Calculated properties

[PBEsol] orthorhombic W2Nb3 [#69]: lowest optical phonon frequency at Γ (imaginary shown as negative) = 73.15 1/cm
[PET-OMAD-S (machine-learned potential)] tetragonal CaGaN [#129], -0.8% biaxial strain in the (001) plane: cell volume per atom = 15.3 A^3/atom [expt.: unstrained CaGaN (P4/nmm): volume = 16.05 Å³/atom (diffraction)]
[MACE-MPA-0 (machine-learned potential)] rhombohedral Pb2ZrSnO6 [#160]: lowest optical phonon frequency at Γ (imaginary shown as negative) = -84.37 1/cm
[HSE06@PBE] trigonal AlYO3 [#156], +1% biaxial strain in the (0001) plane: calculated min. direct gap = 4.702 eV
[SevenNet-l3i5 (machine-learned potential)] Ba2TiCrO6 [P4/mmm]: cell volume per atom = 13.1 A^3/atom
[rev-vdW-DF2] δ′-dititanium nitride: electronic DOS in a window of about ±0.2 eV centered on the Fermi energy = 0.422 states/eV per atom
[PBE] rhombohedral lead metaniobate (PbNb2O6) [#146], +1% biaxial strain in the (0001) plane, other dimensions held: calculated Eg = 2.69 eV
[LDA] SnSb2Te4, atomically thin sheet, +6% uniaxial strain in its plane, at right angles to a shortest lattice vector: IP = 5.10 eV
[PET-MAD-S 1.6+D3(BJ) (machine-learned potential)] Ti4AlN3 MAX phase, -1.5% uniaxial strain along [0001]: cell volume per atom = 11.0 A^3/atom [expt.: unstrained Ti4AlN3 (P63/mmc): volume = 11.33 Å³/atom (diffraction)]
[r²SCAN] cubic Pb2SrInO6 [#225]: electronic DOS in a window of about ±0.2 eV centered on the Fermi energy = 0.952 states/eV per atom
[PBE] monoclinic Ga3AlO6 [#8]: hole effective mass (harmonic mean over directions) = 3.236 m₀
[r²SCAN] orthorhombic RhIrO4 [#31], +2.25% uniaxial strain along [100]: electronic DOS in a window of about ±0.4 eV centered on the Fermi energy = 0.499 states/eV per atom
[r²SCAN] cubic manganese gallium nitride (Mn3GaN) [#221]: calculated Eg = 0.00 eV
[optB88-vdW] klockmannite copper(II) selenide, +2.4% uniaxial strain along [0001]: electronic DOS in a window of about ±0.4 eV centered on the Fermi energy = 0.324 states/eV per atom
[LDA] Ge3ZrO8 [P-4m2]: cell volume per atom = 9.9 A^3/atom
[RPBE+D3] cubic indium monoselenide (InSe) [#216]: electronic DOS in a window of about ±0.2 eV centered on the Fermi energy = 0.592 states/eV per atom, average Fermi velocity = 4.787 10⁵ m/s, relative total energy (R3m phase taken as zero) = 259.7 meV/atom